Simulation summary

ScIn3O6 (Cm); optB86b-vdW (remark: doubtful: it includes the strain energy of another functional's geometry); energy of formation: -2.19 eV per atom
TaSnS4 (P2/m); PBE+D3(BJ); energy of formation: -0.80 eV per atom
tetragonal indium scandium nitride (InScN2) (No. 123); LDA; energy of formation: -1.14 eV per atom
tetragonal SnCs2GeI6 (No. 83); PET-OMAD-S (machine-learned potential); energy of formation: -1.03 eV per atom
HfTiO4 (I-4m2); LDA (remark: doubtful: it includes the strain energy of another functional's geometry); energy of formation: -3.57 eV per atom [observed: HfTiO4 (orthorhombic alpha-PbO2 type, disordered, Pbcn): formation enthalpy = -2034 kJ/mol (powder, 298 K, oxide-melt solution calorimetry with tabulated oxide enthalpies)]
cubic NbZrBaNaO6 (No. 216); LDA; energy of formation: -3.27 eV per atom
hexagonal NbTaS2Te2 (No. 187); PBE+D3(BJ); energy of formation: -0.77 eV per atom
tetragonal lanthanum ditelluride (No. 129); TPSS (remark: doubtful: it includes the strain energy of another functional's geometry); energy of formation: -1.48 eV per atom
monoclinic tantalum niobium selenide (TaNbSe5) (No. 8); PBE; energy of formation: -0.47 eV per atom
hexagonal HgGeNP (No. 187); rev-vdW-DF2; energy of formation: 1.22 eV per atom
tetragonal magnesium cobalt oxide (MgCoO2) (No. 123); PBEsol; energy of formation: -1.50 eV per atom
La2AlTaO7 (Cmmm); r²SCAN; energy of formation: -3.03 eV per atom